DFT results

Within r2SCAN0, cubic KNa3Cl4 in Pm-3m is found to have a volume per atom of 24.7 Å³/atom.

Within r2SCAN+rVV10, MnCr2O8 in P-3 is found to have a volume per atom of 12.9 Å³/atom.

CaCu3Ni4O12 in Im-3 (no spin) was studied in r²SCAN, where its volume per atom equals 9.0 Å³/atom.

cubic ZrPt2Zn in Fm-3m was studied in PBE, where its volume per atom equals 16.9 Å³/atom.

orthorhombic LiCdPO4 in Pna2_1 was studied in r²SCAN, where its volume per atom equals 11.6 Å³/atom. Measurements on it find a volume of 11.54 Å³/atom (diffraction).

orthorhombic Tb3Ni3Ga2 in Cmcm was studied in PBE, where its volume per atom equals 18.9 Å³/atom.

Within r²SCAN, Rh7Ge in P-6m2 is found to have a volume per atom of 13.8 Å³/atom.

Within r2SCAN+rVV10, rhombohedral Ag2TiBr6 in R3 is found to have a volume per atom of 26.6 Å³/atom.

Within r2SCAN+rVV10, RbTi2OTe2 in P4/mmm is found to have a volume per atom of 24.0 Å³/atom.

Within r²SCAN, tetragonal Mn3Ni2PdAs3 in I-4m2 is found to have a volume per atom of 15.7 Å³/atom.

monoclinic CsKTa2O6 in C2/m was studied in r²SCAN, where its volume per atom equals 16.7 Å³/atom.

Within PBE, tetragonal K4Cr3F12 in P4/mmm is found to have a volume per atom of 14.8 Å³/atom.

Within r²SCAN, tetragonal Ag2ZnHfTe4 in P-42m is found to have a volume per atom of 32.7 Å³/atom.

Within r2SCAN+U, TlFeCr2O8 in C2/m is found to have a volume per atom of 15.6 Å³/atom.

monoclinic MnPO4·6H2O in Cc was studied in r2SCAN+U+rVV10, where its volume per atom equals 7.8 Å³/atom.

kyawthuite (bismuth antimonate) was studied in r2SCANh, where its volume per atom equals 13.3 Å³/atom. Experiment gives it a volume of 12.86 Å³/atom (293 K, diffraction).

Within r²SCAN, CsPaO3 in Pm-3m is found to have a volume per atom of 17.4 Å³/atom.

CsB3O5 in Fdd2 was studied in PBE, where its volume per atom equals 15.2 Å³/atom. In the lab, CsB3O5 (P212121) shows a volume of 13.35 Å³/atom (diffraction).

CsAu2Bi in I41/amd was studied in r2SCAN+rVV10, where its volume per atom equals 38.5 Å³/atom.

orthorhombic CaMn2O5 in Cmcm was studied in r2SCAN+U, where its volume per atom equals 10.6 Å³/atom.

Within r2SCAN+U, orthorhombic lithium nickel silicate in Fmm2 is found to have a volume per atom of 10.0 Å³/atom.

Within r²SCAN, hexagonal NbCrNi2Sn2 in P6_3/mmc is found to have a volume per atom of 15.7 Å³/atom.

Within r2SCAN+U+rVV10, delafossite silver chromite is found to have a volume per atom of 11.8 Å³/atom. Experiment gives it a volume of 11.90 Å³/atom (diffraction).

ZnGeF6 in Pnn2 was studied in HSE06, where its volume per atom equals 13.5 Å³/atom.